First-principles data

Sr2P2Se6 (#14) / HSE06 / volume: 27.5 Å³ per atom; vs measured: volume 26.68 Å³/atom (diffraction)